Compound  Space group  System  Functional  Remark  Theoretical band gap [eV]  lab value
rhombohedral GaS (gallium(II) sulfide)  R-3m, no. 166  2D slab, 1-layer-thick film  HSE06@PBE  -  3.4  GaS (3-layer polytype, R-3m): band gap = 2.55 eV (film, room-temperature photoluminescence)
tetragonal Bi2O2Te (bismuth oxytelluride)  I4/mmm, no. 139  -  r2SCAN  doubtful: the gap is so narrow that the bands may be crossed or inverted  0.1  -
rock-salt hafnium monocarbide  Fm-3m, no. 225  (001) surface, slab thickness = 18.6 Å  RPBE  -  0.0  -
cubic NaTl (sodium thallide)  Fd-3m, no. 227  (001) surface, slab thickness = 15.0 Å  PBE  -  0.0  -
orthorhombic HfZr2CN2  Imm2, no. 44  (010) surface, slab thickness = 9.2 Å  LDA  -  0.0  -
C38-type manganese aluminum germanide  -  (100) surface, slab thickness = 5.8 Å  rVV10  -  0.0  bulk MnAlGe (P4/nmm): band gap = 0 eV (metallic, no gap)
monoclinic ordered W0.5Mo0.5O3  Pm, no. 6  2D slab, number of layers: 2  LAK  -  1.1  -
rhombohedral ordered InGa0.5Al0.5S3  R3, no. 146  -  r2SCAN  -  1.5  -